Calculated properties

InGa2P2As (I-4m2)
functional: r²SCAN
unit-cell parameter a: 4.002 Å
cell length c: 17.10 Å
ρ: 4.744 g cm⁻³
average nearest-neighbor distance: 2.424 Å
minimum first-shell coordination distance d_min of In: 2.532 Å
distance from In to its farthest first-shell neighbor: 2.532 Å

Ga2AlP2As (Imm2)
functional: r²SCAN
unit-cell parameter a: 3.908 Å
unit-cell parameter b: 11.72 Å
cell length c: 5.526 Å
ρ: 3.979 g cm⁻³
average nearest-neighbor distance: 2.375 Å
minimum first-shell coordination distance d_min of As: 2.430 Å

Cu2SnS3 (Cc), P = 3 GPa
functional: GGA-PBEsol
unit-cell parameter a: 6.518 Å
unit-cell parameter b: 11.28 Å
cell length c: 6.537 Å
ρ: 5.019 g cm⁻³
average nearest-neighbor distance: 2.266 Å
minimum first-shell coordination distance d_min of Sn: 2.396 Å
experiment: Cu2SnS3 (Cc): a = 6.653, b = 11.537, c = 6.665 Å (single crystal, single-crystal X-ray diffraction, on the paper's own axes); Cu2SnS3 (monoclinic, Cc) at ambient pressure: density 4.708 g/cm³ (X-ray density)

dolomite (CaMgC2O6)
functional: r²SCAN
unit-cell parameter a: 4.817 Å
cell length c: 15.90 Å
ρ: 2.875 g cm⁻³
average nearest-neighbor distance: 1.478 Å
minimum first-shell coordination distance d_min of O: 1.290 Å
distance from O to its farthest first-shell neighbor: 1.290 Å
experiment: a = 4.808, c = 16.022 Å (diffraction), density 2.85 g/cm³ (dolomite, 298 K)

CsInBr2 (R-3m), +1.5% equibiaxial strain in (0001)
functional: r²SCAN
unit-cell parameter a: 5.029 Å
cell length c: 23.35 Å
ρ: 3.969 g cm⁻³
average nearest-neighbor distance: 3.441 Å
minimum first-shell coordination distance d_min of In: 3.381 Å
distance from In to its farthest first-shell neighbor: 3.381 Å

InAl3Sb4 (I-42m)
functional: r²SCAN
unit-cell parameter a: 6.268 Å
cell length c: 12.52 Å
ρ: 4.609 g cm⁻³
average nearest-neighbor distance: 2.692 Å
minimum first-shell coordination distance d_min of In: 2.820 Å
distance from In to its farthest first-shell neighbor: 2.820 Å

MgC2 (P4_2/mnm), +0.8% equibiaxial strain in (110)
functional: r²SCAN
unit-cell parameter a: 3.948 Å
cell length c: 4.974 Å
ρ: 2.071 g cm⁻³
average nearest-neighbor distance: 1.553 Å
minimum first-shell coordination distance d_min of C: 1.245 Å
distance from C to its farthest first-shell neighbor: 1.247 Å
experiment: unstrained MgC2 (P42/mnm): a = 3.934, c = 5.021 Å (powder, diffraction); unstrained MgC2 (tetragonal, P42/mnm): density 2.1 g/cm³

Al2PAs (P-4m2)
functional: r²SCAN
unit-cell parameter a: 3.942 Å
cell length c: 11.14 Å
ρ: 3.067 g cm⁻³
average nearest-neighbor distance: 2.406 Å
minimum first-shell coordination distance d_min of Al: 2.385 Å
distance from Al to its farthest first-shell neighbor: 2.442 Å

CdIn2S4 (I-42m)
functional: r²SCAN
unit-cell parameter a: 5.587 Å
cell length c: 11.65 Å
ρ: 4.295 g cm⁻³
average nearest-neighbor distance: 2.492 Å
minimum first-shell coordination distance d_min of In: 2.483 Å
distance from In to its farthest first-shell neighbor: 2.483 Å
experiment: CdIn2S4 (cadmoindite, Fd-3m): density 4.85 g/cm³

Ca2InSbO6 (C2/m), -0.8% equibiaxial strain in (100)
functional: r²SCAN
unit-cell parameter a: 9.696 Å
unit-cell parameter b: 5.604 Å
cell length c: 5.577 Å
ρ: 5.474 g cm⁻³
average nearest-neighbor distance: 2.055 Å
minimum first-shell coordination distance d_min of O: 1.969 Å

Li3AgCl4 (R3m), +1% equibiaxial strain in (0001)
functional: r²SCAN
unit-cell parameter a: 3.952 Å
cell length c: 39.23 Å
ρ: 2.539 g cm⁻³
average nearest-neighbor distance: 2.384 Å
minimum first-shell coordination distance d_min of Li: 2.354 Å
distance from Li to its farthest first-shell neighbor: 2.406 Å

YScAl2N4 (C2/m)
functional: r²SCAN
unit-cell parameter a: 10.18 Å
unit-cell parameter b: 3.084 Å
cell length c: 5.532 Å
ρ: 4.721 g cm⁻³
average nearest-neighbor distance: 2.105 Å
conventional unit-cell parameter β: 98.80 deg

GaAlN2 (R3m)
functional: GGA-PBEsol
unit-cell parameter a: 3.140 Å
cell length c: 30.76 Å
ρ: 4.732 g cm⁻³
average nearest-neighbor distance: 1.911 Å
minimum first-shell coordination distance d_min of Ga: 1.933 Å
distance from Ga to its farthest first-shell neighbor: 1.959 Å

SnSi2Ge3 (Cm)
functional: r²SCAN
unit-cell parameter a: 13.43 Å
unit-cell parameter b: 4.052 Å
cell length c: 5.742 Å
ρ: 4.611 g cm⁻³
average nearest-neighbor distance: 2.428 Å
conventional unit-cell parameter β: 115.2 deg

W2RuPt (Cmmm)
functional: r²SCAN
unit-cell parameter a: 5.513 Å
unit-cell parameter b: 7.858 Å
cell length c: 2.762 Å
ρ: 18.42 g cm⁻³
average nearest-neighbor distance: 2.757 Å

YGe2NbO8 (I-4m2)
functional: r²SCAN
unit-cell parameter a: 6.780 Å
cell length c: 6.218 Å
ρ: 5.288 g cm⁻³
average nearest-neighbor distance: 1.816 Å

Sr2Fe2OS2Cl2 (I4/mmm), +1% uniaxial deformation along [001]
functional: r²SCAN
unit-cell parameter a: 4.230 Å
cell length c: 19.61 Å
ρ: 4.145 g cm⁻³
average nearest-neighbor distance: 2.572 Å
minimum first-shell coordination distance d_min of S: 2.668 Å
distance from S to its farthest first-shell neighbor: 2.668 Å

Cs3CdH5 (I4/mcm)
functional: r²SCAN
unit-cell parameter a: 8.377 Å
cell length c: 12.70 Å
ρ: 3.847 g cm⁻³
average nearest-neighbor distance: 2.398 Å
experiment: a = 8.424, c = 12.592 Å

BaAg2HfSe3S (P1)
functional: GGA-PBEsol
unit-cell parameter a: 6.418 Å
unit-cell parameter b: 6.444 Å
cell length c: 6.651 Å
ρ: 6.308 g cm⁻³
average nearest-neighbor distance: 2.578 Å

Ga3AlP2As2 (P3m1)
functional: r²SCAN
unit-cell parameter a: 3.922 Å
cell length c: 12.93 Å
ρ: 4.318 g cm⁻³
average nearest-neighbor distance: 2.390 Å
minimum first-shell coordination distance d_min of Al: 2.388 Å
distance from Al to its farthest first-shell neighbor: 2.465 Å

Co2GaAl (Fm-3m)
functional: r²SCAN
unit-cell parameter a: 5.662 Å
ρ: 7.852 g cm⁻³
average nearest-neighbor distance: 2.452 Å

Cu3AsSe4 (P-43m)
functional: r²SCAN
unit-cell parameter a: 5.557 Å
ρ: 5.627 g cm⁻³
average nearest-neighbor distance: 2.395 Å
experiment: Cu3AsSe4 (I-42m): density 5.61 g/cm³

Mg2Pb3 (R-3m)
functional: GGA-PBEsol
unit-cell parameter a: 3.481 Å
cell length c: 38.25 Å
ρ: 8.315 g cm⁻³
average nearest-neighbor distance: 3.183 Å
minimum first-shell coordination distance d_min of Pb: 3.172 Å
distance from Pb to its farthest first-shell neighbor: 3.502 Å

Ba3SrTa2O9 (P-3m1)
functional: r²SCAN
unit-cell parameter a: 5.962 Å
cell length c: 7.572 Å
ρ: 7.164 g cm⁻³
average nearest-neighbor distance: 2.182 Å
experiment: a = 5.95, c = 7.47 Å (powder)